Computed values

Q: What does DFT (PBE) give for InGaO3 (R32) (-0.75% biaxial strain in the (10-10) plane)?
A: The static εr is 15.

Q: What does DFT (PBE) give for TaV2WO8 (Cmm2) (on the lattice of TaNb2WO8)?
A: The net magnetic moment μ is 0.3 μB/atom.

Task: estimate the SevenNet-l3i5 (machine-learned potential) result for CaSc2HfO6 (R32) (remark: without LO-TO splitting).
Answer: top zone-centre optical mode 687 1/cm

Q: What does optB88-vdW give for ordered Hg0.5Zn0.5SnO3 (R3) (+2.4% biaxial strain in the (0001) plane) (remark: doubtful: the gap is so narrow that the bands may be inverted)?
A: The electron band mass is 0.09 m0.

Task: estimate the DFT (PBE) result for fcc copper.
Answer: compression modulus 138 GPa
In the lab, it shows a bulk modulus of 131 GPa.

Task: estimate the PBE+D3(BJ) result for In3GaSe3S (P3m1) (+2.25% biaxial strain in the (0001) plane, other dimensions held).
Answer: average nearest-neighbor distance ⟨dNN⟩ 2.610 Å, shortest bond length from Ga to its first coordination sphere 2.557 Å and longest Ga bond length in the first coordination shell 2.643 Å

Q: What does DFT (PBE) give for Cd3SeTe2 (P-3m1) (at 4.5 GPa)?
A: The atomic volume is 25 A^3/atom.

Task: estimate the DFT-LDA result for TaVC2 (P-6m2) (+2% uniaxial strain along [0001]).
Answer: theoretical electronic band gap 0.0 eV

Q: What does HSE06 hybrid DFT give for Y2HfZrO7 (Cm) (on the lattice of Y2HfGeO7)?
A: The theoretical electronic band gap is 5.9 eV.

Task: estimate the r2SCAN+D3(BJ) result for Sb2S3 (R-3m).
Answer: theoretical lowest direct band-gap energy E_dir 0.543 eV
Measurements on Sb2S3 (Pnma) find a smallest direct gap of 1.72 eV (single crystal, optical absorption).

Q: What does r2SCAN meta-GGA give for C-type lanthanum sesquioxide (+0.8% biaxial strain in the (111) plane)?
A: The a-axis lattice constant is 11.41 Å, the calculated density is 5.825 g/cm³, the average nearest-neighbor distance ⟨dNN⟩ is 2.422 Å, the shortest bond length from La to its first coordination sphere is 2.413 Å, the longest La bond length in the first coordination shell is 2.513 Å and the strain perpendicular to the (111) plane is -0.745 %.
When unstrained La2O3 (cubic, Ia-3) is measured, the density is 5.898 g/cm³. When unstrained La2O3 (cubic, Mn2O3 type, Ia-3) is measured, a = 11.42 Å.

Task: estimate the DFT (PBE) result for Hf3TaSi8 (C222).
Answer: ΔEf -0.5 eV/atom

Q: What does DFT (PBEsol) give for In2SbBi (R3m) (+1.6% biaxial strain in the (0001) plane)?
A: The strain perpendicular to the (0001) plane is -1.113 %.

Q: What does DFT (PBEsol) give for YAlO3 (yttrium monoaluminate) (R-3) (+0.5% biaxial strain in the (0001) plane)?
A: The strain energy Es is 0.564 meV atom⁻¹ and the average in-plane stress (tensile positive) is 1.881 GPa.

Task: estimate the DFT (PBE) result for 1T-tungsten(IV) sulfide (remark: doubtful: it includes the strain energy of another functional's geometry).
Answer: energy difference ΔE with respect to the R-3m phase 4.32 meV atom⁻¹

Q: What does DFT (PBEsol) give for rutile-type zirconium(IV) oxide?
A: The theoretical electronic band gap is 3.6 eV.
In the lab, ZrO2 (P21/c) shows a band gap of 5.5 eV.

Q: What does DFT (PBE) give for Nb2CSn MAX phase (P63/mmc)?
A: The mean density of states in a window of roughly ±0.2 eV centred on EF is 0.456 states/eV per atom.

Task: estimate the optB86b-vdW result for MgFeO2 (R-3m) (+2% uniaxial strain along [1-100]).
Answer: mean density of states in a window of roughly ±0.2 eV centred on EF 0.466 states/eV per atom, average Fermi velocity 1.921 10⁵ m/s, spin polarization ratio near the Fermi energy -100 % and largest atomic spin magnetic moment 3.550 μ_B

Q: What does DFT (PBEsol) give for La2IrAuSi2 (Imm2) (+3% uniaxial strain along [100], other dimensions held)?
A: The theoretical electronic band gap is 0.0 eV.

Task: estimate the DFT-LDA result for Ti5C3Si2 (C2/m) (at 3 GPa).
Answer: atomic volume 12 A^3/atom

Task: estimate the r2SCAN meta-GGA result for cubic germanium(II) selenide.
Answer: atomic volume 22 A^3/atom
In experiments on GeSe (Pnma), the volume is 22.91 Å³/atom (diffraction).

Q: What does DFT (PBEsol) give for ordered Ta0.5Nb0.5C (P2/m)?
A: The calculated density is 11.26 g/cm³ and the average nearest-neighbor distance ⟨dNN⟩ is 2.222 Å.

Task: estimate the DFT-LDA result for GaSn2 (Fm-3m).
Answer: theoretical electronic band gap 0.0 eV

Task: estimate the DFT (PBEsol) result for InGa4AlN6 (P3m1).
Answer: theoretical electronic band gap 0.9 eV